## MnFePdNi (P4mm), +2.25% shear strain between [100] and [001]
DFT-LDA results
magnetic moment per atom: 1.82 μB per atom

## K2TaVO6 (Fm-3m), on the lattice of K2TaNbO6
r²SCAN results
computed minimum direct energy gap: 0.829 eV

## LuSc3Ga2Al2O12 (R3), -1.2% uniaxial strain along [0001]
r²SCANh results
remark: doubtful: it includes the strain energy of another functional's geometry
strain-induced change in total energy: -1.960 meV per atom

## Cu<sub>2</sub>MnPbTe<sub>4</sub> (I-42m), at 4 GPa
GGA-PBEsol results
V/N: 26.8 Å^3/atom

## CuMnSb (I-4m2), -2% uniaxial strain along [001]
GGA-PBEsol results
DOS within ~0.4 eV of E<sub>F</sub>: 0.404 states/eV per atom
largest local spin magnetic moment μ<sub>spin</sub>: 3.819 Bohr magnetons
strain-induced change in total energy: 1.682 meV per atom
uniaxial tensile stress (negative in compression): -1.643 GPa
experiment: unstrained CuMnSb (F-43m): ordered moment = 3.4 μB (for Mn, 10 K, time-of-flight neutron powder diffraction refinement)

## CdSc2Se4, sheet, on the lattice of MgSc2Se4
GGA-PBE results
conduction band minimum below the vacuum level: 4.20 eV

## GeTaVS<sub>6</sub>, sheet, +6% uniaxial strain in its plane, at right angles to a shortest lattice vector
GGA-PBE results
VBM depth below vacuum: 5.76 eV

## Ge<sub>2</sub>Si<sub>3</sub>C<sub>3</sub>Sn<sub>2</sub> (R3m)
DFT-LDA results
DOS within ~0.2 eV of E<sub>F</sub>: 0.170 states/eV per atom

## LiSb<sub>2</sub>NbO<sub>6</sub> (P4mm)
PBE+D3(BJ) results
V/N: 14.4 Å^3/atom

## baddeleyite-type hafnia, +5.4% shear strain between [100] and [010]
PET-OMat-S (machine-learned potential) results
strain-induced change in total energy: 13.69 meV per atom
σ<sub>shear</sub>: 6.827 GPa

## Ti<sub>2</sub>SSe<sub>3</sub> (P3m1)
PBE+D3(BJ) results
DOS within ~0.4 eV of E<sub>F</sub>: 0.313 states/eV per atom

## aluminum oxide (R-3), -1% uniaxial strain along [0001]
PBE+D3(BJ) results
strain-induced change in total energy: 0.903 meV per atom
uniaxial tensile stress (negative in compression): -3.291 GPa

## Ni<sub>6</sub>BSi<sub>2</sub> (P-62m), +1.6% biaxial strain in the (10-10) plane
GGA-PBEsol results
DOS within ~0.2 eV of E<sub>F</sub>: 0.444 states/eV per atom
strain-induced change in total energy: 4.415 meV per atom
mean biaxial stress (tension positive): 4.597 GPa

## Fe<sub>2</sub>Co<sub>3</sub>Cu<sub>3</sub> (P4mm)
GGA-PBE results
cell length a: 3.625 Å
c lattice constant: 7.039 Å
density ρ: 8.604 g cm⁻³
mean nearest-neighbour distance: 2.479 Å
shortest bond length from Cu to its first coordination sphere: 2.519 Å
d<sub>max</sub> from Cu to its first coordination shell: 2.632 Å

## W<sub>7</sub>Mo (C2/m), +1.6% uniaxial strain along [010]
GFN1-xTB (tight binding) results
V/N: 17.3 Å^3/atom

## Sb<sub>2</sub>PAs (P-4m2)
GGA-PBE results
V/N: 29.6 Å^3/atom

## Cs<sub>2</sub>LiGaI<sub>6</sub> (P4/mmm)
GGA-PBE results
V/N: 42.7 Å^3/atom

## dhcp palladium (P6<sub>3</sub>/mmc), +2% biaxial strain in the (0001) plane
revPBE+SOC results
DOS within ~0.2 eV of E<sub>F</sub>: 2.221 states/eV per atom
Fermi-surface average of v<sub>F</sub>: 2.081 10⁵ m/s

## YScInN<sub>3</sub> (Pm)
MACE-MPA-0 (machine-learned potential) results
remark: without LO-TO splitting
highest Γ-point phonon frequency: 575 cm^-1

## ScInN<sub>2</sub> (P4/mmm)
GGA-PBEsol results
energy difference ΔE with respect to the Cm ordered configuration: 16.54 meV per atom

## GeSi11 (Cm), -2.4% biaxial strain in the (001) plane
r²SCAN results
V/N: 19.6 Å^3/atom

## ZrGeTi2O8 (P3), at 8 GPa
GGA-PBE results
V/N: 18.0 Å^3/atom

## WMoSeTe<sub>3</sub> (P3m1), -2% biaxial strain in the (0001) plane
rev-vdW-DF2 results
V/N: 23.4 Å^3/atom

## silicon dioxide (C222<sub>1</sub>), -1.5% biaxial strain in the (100) plane
HSE results
computed electronic band gap: 7.59 eV
experiment: unstrained SiO2 (phase not stated): band gap = 9.0 eV (300 K)